First-principles data

We ran PBEsol on Zr₂FeZn (space group Fm3̄m, cubic) and found that its formation enthalpy is -0.17 eV/atom.
We ran r2SCAN on NiPd₂Zn (space group Fm3̄m, cubic) and found that its volume per atom is 13.4 Å^3/atom.
When Ni₃Mn₉O₁₆ (space group P1, triclinic) is calculated with r2SCAN+U, the site magnetic moment (max.) is 3.97 μB, the net magnetization is 1.20 T and the min(E_non-FM) − EFM is -29 meV per magnetic atom.
When FeSi-type PtAl is calculated with r2SCAN, the B0 is 204 GPa.
When Co₂Rh₄Be₃Al₂ (space group R3̄m, rhombohedral) is calculated with PBEsol+DMFT at 600 K with a fixed double counting, the percentage of magnetic-ion-derived states at the poorer edge of the DMFT gap Eg, reported as 0 if Eg is zero or set by a wide band is 0.00 %.
When HgCdSi₂P₄ (space group I4̄, tetragonal) is calculated with r2SCAN+rVV10, the B0 is 87 GPa.
When SrCr₃Ga₅ (space group P3m1, trigonal) is calculated with r2SCAN, the volumetric mass density is 5.91 g cm⁻³, the energy above the convex hull of competing phases is 63 meV atom⁻¹, the cohesive energy is 3.18 eV/atom and the total density of states (TDOS) at EF is 0.29 per eV per atom.
When Ta₂Ru₃ (space group P1̄, triclinic) is calculated with r2SCAN, the B0 is 273 GPa.
We ran r2SCAN on FeNi2Ge3 (space group Pnma) and found that its shear modulus is 71 GPa and its Young's modulus E is 182 GPa.
We ran r2SCAN on W₁₉MoSi₄ (space group P4mm, tetragonal) and found that its B0 is 298 GPa.
We ran r2SCAN on HfTa₃Mn₃Fe₄Zn (space group P3m1, trigonal) and found that its formation enthalpy is -0.08 eV/atom.
We ran r2SCAN+rVV10 on K7P3 (space group P63/mmc) (no spin) and found that its formation enthalpy is -0.39 eV/atom.
When CdGeN2 (space group Pna21) (light: 520, lifetime: 1, gap: HSE06, bands: semilocal) is calculated with a photovoltaic cell's simulation (drift-diffusion, with HSE06's gap and AMSET on r2SCAN's bands), the optical-to-electrical conversion efficiency under 520 nm laser irradiation is 50.6 %, the open-circuit photovoltage under laser excitation at 520 nm is 1.75 V, the zero-bias spectral responsivity (SR) at a laser wavelength of 520 nm is 399 mA/W and the fill factor under 520 nm laser illumination is 72 %.
We ran HSE06 on NiInO₃ (space group R3, rhombohedral) (remark: the magnetic order is undecided) and found that its site magnetic moment (max.) is 1.66 μB, its net magnetization is 0.22 T and its min(E_non-FM) − EFM is 1 meV per magnetic atom.
We ran r2SCAN on LaMoN₃ (space group Cm, monoclinic) and found that its net magnetization is 0.00 μB per atom.
When Pd8Te (space group I4/mmm) is calculated with r2SCAN, the shear modulus is 30 GPa and the Young's modulus E is 86 GPa.
We ran r2SCAN on TiWB₂ (space group Pmc2₁, orthorhombic) and found that its net magnetization is 0.00 μB per atom.
When ZnB₄Sb₃ (space group Cmcm, orthorhombic) is calculated with r2SCAN+rVV10, the formation enthalpy is 0.26 eV/atom.
When Y₂Fe₂GaGe₂Si (space group P1, triclinic) is calculated with r2SCAN, the B0 is 103 GPa.
When TiGe (space group Pnma, orthorhombic) is calculated with PBEsol, the B0 is 139 GPa.
When BaGa₃SbO₅ (space group C2, monoclinic) is calculated with r2SCAN, the net magnetization is 0.00 μB per atom.
When GeW₂O₇ (space group C2/c, monoclinic) is calculated with r2SCAN+U+rVV10, the net magnetization is 0.00 μB per atom.
When NbRuWTe₆ (space group P2₁, monoclinic) is calculated with r2SCAN+rVV10, the formation enthalpy is -0.32 eV/atom.
Measurements on FeVO4 (P-1) find a density of 3.6 g/cm³. When iron vanadate (space group I4₁md, tetragonal) is calculated with r2SCAN+U, the volumetric mass density is 4.69 g cm⁻³ and the energy above the convex hull of competing phases is 88 meV atom⁻¹.
We ran r2SCAN+rVV10 on AuSb4P5 (space group P1) and found that its formation enthalpy is 0.02 eV/atom.
We ran r2SCAN on a wurtzite lithium bromide(112̄0) slab and found that its surface energy σ is 0.21 J/m².
We ran r2SCAN+U on MgTi₂O₄ (space group I4₁/a, tetragonal) and found that its shear modulus is 66 GPa and its Young's modulus E is 174 GPa.
In experiments on LiMnO2 (Pmmn), the volume is 9.23 Å³/atom (diffraction). When lithium manganese(III) oxide (space group I4₁/a, tetragonal) is calculated with r2SCAN+U, the volume per atom is 9.0 Å^3/atom.
When LaAgMgSe₃ (space group Pnma, orthorhombic) is calculated with r2SCAN+rVV10, the volumetric mass density is 6.07 g cm⁻³, the energy above the convex hull of competing phases is 44 meV atom⁻¹ and the cohesive energy is 4.36 eV/atom.
When MgCoRh₂ (space group Fm3̄m, cubic) is calculated with r2SCAN, the shear modulus is 75 GPa and the Young's modulus E is 196 GPa.
When Al(NO₃)₂F (space group P1̄, triclinic) is calculated with r2SCAN+rVV10, the volumetric mass density is 2.62 g cm⁻³, the energy above the convex hull of competing phases is -6 meV atom⁻¹ and the cohesive energy is 4.37 eV/atom.
When Mg17Ni8Ga9O17 (space group P4/mmm) is calculated with r2SCAN, the volumetric mass density is 5.62 g cm⁻³, the energy above the convex hull of competing phases is 61 meV atom⁻¹, the cohesive energy is 4.81 eV/atom and the total density of states (TDOS) at EF is 0.13 per eV per atom.